- Al9NiTi2 in P-1: r2SCAN transverse acoustic velocity vT in polycrystalline form 3.866 km s⁻¹, Debye temperature derived from elastic moduli 517.2 K
- Y2SeH4 in R-3m, on the lattice of Y2SH4: HSEsol lowest q = 0 optical phonon frequency ν_opt (minus sign if imaginary) 126.1 cm-1
- TiSi3C4 in P3m1, +2.4% uniaxial deformation along [0001]: DD-RSH-CAM calculated minimum vertical band gap 2.127 eV
- ilmenite-type SnCdO3, ε = +1.5% along [11-20], all other strain components zero: r2SCAN E_strained − E_unstrained 2.467 meV atom⁻¹, applied uniaxial stress (σ > 0 for tension) 4.015 GPa
- MgPb3S2Se2 in Pmm2: PBEsol lowest q = 0 optical phonon frequency ν_opt (minus sign if imaginary) 35.90 cm-1
- antifluorite Li2Te in Fm-3m: r2SCAN a-axis lattice constant 6.512 Å, density ρ 3.403 g/cm3, average distance from each atom to its closest neighbor 2.820 Å, average nearest-neighbor distance around Te (CN = 8) 2.820 Å [measured: a = 6.517 Å (antifluorite), density 3.39 g/cm³ (fluorite, X-ray)]
- In6NP2As3 in P3m1, +2% (0001) biaxial strain: GFN1-xTB (tight binding) volume 26.0 Å³ per atom
- BiAlSr2O6 in I4/m: r2SCAN volume 12.6 Å³ per atom
- AlGaIn2N4 in P3m1: GFN1-xTB (tight binding) volume 14.9 Å³ per atom
- SnIn4 in C2/m, -1.5% (001) biaxial strain: PET-OMat-S (machine-learned potential) volume 27.3 Å³ per atom
- Sn2Pb3Si3 in Cmm2: PET-MAD-S 1.6 (machine-learned potential) lowest q = 0 optical phonon frequency ν_opt (minus sign if imaginary) 23.74 cm-1
- 1T-PtS2: LDA (remark: doubtful: it relaxed to a cell whose proportions differ from the given one's by over 8%) volume 16.7 Å³ per atom [measured: volume 18.26 Å³/atom (diffraction)]